At the DFT (PBEsol) level, NaNbO3 (space group Amm2) (remark: without LO-TO splitting) shows a maximum zone-center phonon frequency (no LO-TO splitting) of 627 cm⁻¹.
At the EAM (force field) level, D023 zirconium trialuminide (space group I4/mmm, #139) (+2% biaxial strain in the (001) plane) shows a volume of 18.5 Å³/atom. Experimentally, unstrained ZrAl3 (I4/mmm) has a volume of 17.26 Å³/atom (diffraction).
At the SevenNet-l3i5+D3(BJ) (machine-learned potential) level, HfZn2GeO6 (space group R3, #146) (at 4 GPa) shows a volume of 10.5 Å³/atom.
At the LDA+U level, Fe2SrP4O14 (space group P-1, #2) (spins alternating (001) planes) shows a magnetic moment per atom of 0.00 μB per atom.